Calculated properties

- K2ReCl2F4 in P-1: DFT (r2SCAN) largest local moment 1.41 Bohr magnetons, net magnetization 0.00 T, energy change from FM to the most stable non-FM ordering -1 meV per magnetic atom
- magnesium scandium selenide spinel: hybrid DFT (HSE06) calculated smallest direct band-gap energy Eg,dir 2.03 eV [experiment: band gap = 2.3 eV (powder, optical absorption)]
- MnFeGa2Rh4O12 in P-6m2: r2SCAN+U stabilisation energy of the lowest-energy order found (collinear or non-collinear) with respect to the candidate's own magnetic order 17.1 meV per magnetic atom, energy gain of noncollinear order at fixed geometry 20.7 meV per magnetic atom, ∠(Si, Sj) for the closest spins that are neither parallel nor antiparallel 120 degrees, energy lowering from the most stable collinear to a non-collinear spin structure 17.1 meV per magnetic atom, energy gain of noncoplanar order over the lowest coplanar or collinear state 0.0 meV per magnetic atom, ΔE = E(FM) − E(lowest order, noncollinear included) 185 meV per magnetic atom
- AuSb2Xe2F12 in P-1: hybrid DFT (HSE06) calculated smallest direct band-gap energy Eg,dir 2.16 eV
- K2NaCr3H12 in C2/c: r2SCANh calculated energy gap 2.99 eV
- In2TeSe5 in P1: r2SCAN+rVV10 ΔEf -0.36 eV/atom
- GaSi2Sb in Cc: r2SCAN+rVV10 calculated smallest direct band-gap energy Eg,dir 0.68 eV
- LiMn2Pd3 in C2/m: DFT (r2SCAN) volume per atom 14.4 Å³ per atom